1. intermetallic BaLaAu4 in P6/mmm: r²SCAN volume 26.5 Å³ per atom
2. intermetallic V3Nb2Cr2 in C2/m: HSE06 volume 13.9 Å³ per atom
3. intermetallic Hf3ZrTi2Ni2 in I4mm: r²SCAN volume 17.7 Å³ per atom
4. potassium magnesium hydride K2MgH4 in I4/mmm: HSE06 volume 15.6 Å³ per atom; vs measured: volume = 15.82 Å³/atom (diffraction)